First-principles data

cubic Nb6GaSn (Pm-3, no. 200); r²SCAN+rVV10; E_f -0.23 eV atom⁻¹
monoclinic strontium aluminate; r²SCANh; E_f -3.35 eV atom⁻¹ [expt.: formation enthalpy = -2325 kJ/mol (298 K, Barin's thermochemical tables)]
tetragonal HgCd4Te5 (I-4, no. 82); r²SCANh; E_f -0.54 eV atom⁻¹
orthorhombic MoNiB2 (Pnma, no. 62); anisotropic Eliashberg theory in r²SCAN; T_c (anisotropic Eliashberg, r2SCAN, any SOC correction included) 0.0 K